1. tetragonal CsRb2Br3 in I4/mmm: r²SCAN+rVV10 volume 42.7 Å3/atom
2. 1T-palladium diselenide: r2SCAN meta-GGA volume 20.5 Å3/atom; vs expt.: PdSe2 (Pbca): volume 21.20 Å³/atom (diffraction)
3. hexagonal DyPt2In in P63/mmc: DFT (PBE) volume 20.6 Å3/atom
4. rhombohedral AlCrO2 in R-3m: r²SCAN+U volume 10.5 Å3/atom
5. rhombohedral NiVCl6 in R-3: r²SCAN+rVV10 volume 20.0 Å3/atom
6. tetragonal LaMnGa3 in I-4m2: r2SCAN meta-GGA volume 20.0 Å3/atom
7. Ni2SiP in Pmn21: r2SCAN meta-GGA volume 12.0 Å3/atom
8. rhombohedral LiCa3RuO6 in R-3c: r2SCAN meta-GGA volume 11.9 Å3/atom
9. pyrophanite (manganese titanate) in R-3: r2SCAN meta-GGA volume 10.7 Å3/atom; vs expt.: volume 10.89 Å³/atom (diffraction)
10. rhombohedral B6Se in R-3m: r²SCAN+rVV10 volume 9.5 Å3/atom
11. cubic Sr2CrNbO6 in Fm-3m: HSE06 hybrid DFT volume 12.2 Å3/atom
12. HfNi3Rh3B3 in P63mc: r2SCAN meta-GGA volume 11.1 Å3/atom
13. hexagonal Al3BC3 in P63/mmc: r2SCAN meta-GGA volume 11.3 Å3/atom
14. orthorhombic ZrCrSi in Pnma: r2SCAN meta-GGA volume 16.4 Å3/atom
15. hexagonal La2Os2S in P63/mmc: r²SCAN+rVV10 volume 24.7 Å3/atom
16. cubic HfTaCo2 in Fm-3m, no spin: r2SCAN meta-GGA volume 14.6 Å3/atom